Computed values

r2SCAN+D3 gives fluorite uranium dioxide an isotropic modulus of rigidity of 88.7 GPa, a tensile modulus (isotropic) of 232 GPa, a ν (polycrystalline) of 0.309, a c$_{11}$ of 376 GPa, a c$_{12}$ of 117 GPa and a c$_{13}$ of 117 GPa. In experiments on it, the shear modulus is 87.5 GPa (single crystal, 298 K, Voigt-Reuss-Hill average of ultrasonic single-crystal constants), the Young's modulus is 192 GPa (ceramic), the Poisson's ratio is 0.324 (fluorite, 296 K, Hill average of measured single-crystal constants, ultrasonic pulse), the C11 is 390 GPa (fluorite, single crystal, 298 K) and the C12 is 121 GPa (fluorite, single crystal).
r2SCAN0 gives hexagonal NbCo$_3$ [P6$_3$mc] a V/N of 13.3 A^3/atom.
r2SCANh gives alpha-cesium antimony chloride [P321] a calculated electronic band gap of 3.03 eV. Experiment gives it a band gap of 2.96 eV (powder, diffuse reflectance).
r2SCAN+D3 gives filled skutterudite LaRu$_4$Sb$_{12}$ a length of lattice vector a of 9.286 Å. As measured, LaRu4Sb12 (Im-3) has a = 9.278 Å (filled skutterudite, high-pressure synthesis).
DFT-PBEsol predicts that C14 TaMn$_2$ has a length of lattice vector a of 4.747 Å and a cell parameter along the c axis of 7.813 Å. In the lab, TaMn2 (P63/mmc) shows a = 4.86, c = 7.94 Å (MgZn2 type (C14)).
PBE+D3 predicts that spinel iron chromite (remark: D3 may have made this false) has a magnetization M of 0.14 μB/atom. Experiment gives it a saturation moment per atom of 0.12 μB (spinel, 4.2 K, at 10 kOe).
rVV10 gives fcc gold a compression modulus of 133 GPa. Measurements on it find a bulk modulus of 166 GPa (298 K).
DFT-HSE06 predicts that double perovskite cesium sodium iron chloride [Fm$\bar{3}$m] (r2SCAN+U+rVV10 relaxed structure) has a calculated minimum direct band gap of 3.11 eV. Experiment gives it a band gap of 2.48 eV (cubic ordered double perovskite, single crystal, 90 K, optical absorption).
DFT-HSE06 predicts that stannite copper cadmium tin selenide (structure from r2SCAN relaxation) has a calculated electronic band gap of 0.61 eV. Experiment gives it a band gap of 0.89 eV.
PBE0 predicts that half-Heusler HfPtSn has a V/N of 21.2 A^3/atom. Experimentally, it has a volume of 20.94 Å³/atom (diffraction).
vdW-DF-cx predicts that beta-pyrochlore KOs$_2$O$_6$ has a magnetization M of 0.00 μB/atom.
r2SCAN with its own U and V predicts that CdCl2-type cobalt chloride (r2SCAN+U+rVV10 relaxed structure) has a spin moment per Co atom of 2.74 μB. As measured, it has an ordered moment of 3.1 μB (rhombohedral, for Co, neutron diffraction).
r2SCAN0 predicts that m-lanthanum niobate has an electronic part of the relative permittivity (ε$_{el}$) of 4.00.
DFT-r2SCAN gives phenakite-type FLiBe a V/N of 10.7 A^3/atom. Experiment gives Li2BeF4 (R-3) a volume of 10.82 Å³/atom (diffraction).
AM05 gives B1 barium sulfide a compression modulus of 44 GPa. In experiments on it, the bulk modulus is 39.42 GPa (powder).
DFT-PBEsol gives α-tin a c$_{33}$ of 62.4 GPa, a c$_{44}$ of 28.3 GPa and a c$_{66}$ of 28.3 GPa. Measurements on it find a C44 of 36.2 GPa (gray tin, 300 K).
revTPSS predicts that cubic BaTiO3 [Pm-3m] has a V/N of 12.8 A^3/atom. In experiments on it, the volume is 12.89 Å³/atom (diffraction).
optB86b-vdW gives penroseite (nickel diselenide) a V/N of 17.1 A^3/atom. When it is measured, the volume is 17.67 Å³/atom (diffraction).
revPBE+D3 predicts that γ-copper(I) iodide has a formation energy of 0.04 eV/atom. In the lab, CuI (F-43m) shows a formation enthalpy of -67.8 kJ/mol (marshite, 298 K).
r2SCAN+rVV10 predicts that orthorhombic bismuth zinc oxyborate [Pba2] has a c$_{33}$ of 186 GPa, a c$_{44}$ of 60.8 GPa and a c$_{66}$ of 48.5 GPa.
DFT-PBEsol predicts that marokite (CaMn$_2$O$_4$) has a V/N of 10.6 A^3/atom. Measurements on it find a volume of 10.84 Å³/atom (280 K, diffraction).
LAK predicts that rock-salt europium sulfide has a V/N of 26.4 A^3/atom. In the lab, it shows a volume of 26.58 Å³/atom (diffraction).
BEEF-vdW gives alpha-VIr a length of lattice vector a of 5.828 Å, a b-axis lattice constant of 6.768 Å and a cell parameter along the c axis of 2.818 Å. In the lab, it shows a = 5.791, b = 6.756, c = 2.796 Å (diffraction, on the paper's own axes).
DFT-r2SCAN predicts that zinc-blende CdS [F-43m] has a compression modulus of 60 GPa. Measurements on CdS (P63mc) find a bulk modulus of 62 GPa.
r2SCAN+rVV10 predicts that skutterudite rhodium triantimonide has a formation energy of -0.44 eV/atom. Experimentally, it has a formation enthalpy of -140 kJ/mol (give or take 0.022, by direct synthesis calorimetry).
r2SCAN+rVV10 gives SrMn2As2 [P-3m1] a calculated electronic band gap of 0.35 eV.
revPBE+D3 predicts that Cs2Hg6S7 [P42nm] has a calculated electronic band gap of 0.78 eV. Experimentally, it has a band gap of 1.61 eV.
r2SCAN+D3 gives wulfenite (lead molybdate) [I4$_1$/a] (remark: D3 may have made this false; without LO-TO splitting) a maximum zone-center phonon frequency (no LO-TO splitting) of 887 cm^-1. Experiment gives PbMoO4 (I41/a) a highest zone-centre phonon of 866 cm⁻¹ (powder, Raman).
DFT-HSE06 gives marcasite-type RuP2 [Pnnm] a V/N of 14.2 A^3/atom. Experiment gives it a volume of 14.42 Å³/atom (diffraction).
vdW-DF3-opt2 gives tetragonal LiBa$_4$Ga$_5$Se$_{12}$ [P$\bar{4}$2$_1$c] a length of lattice vector a of 13.646 Å and a cell parameter along the c axis of 6.521 Å. As measured, it has a = 13.591, c = 6.515 Å (93 K, diffraction).
optB88-vdW predicts that monoclinic CsCdInTe$_3$ [C2/c] has a length of lattice vector a of 12.682 Å, a b-axis lattice constant of 12.684 Å, a cell parameter along the c axis of 24.682 Å and an angle between the a and c axes of 97.40 °.
DFT-r2SCAN predicts that sperrylite (platinum diarsenide) has a length of lattice vector a of 6.009 Å. When it is measured, a = 5.94 Å (sperrylite, pyrite type, X-ray diffraction).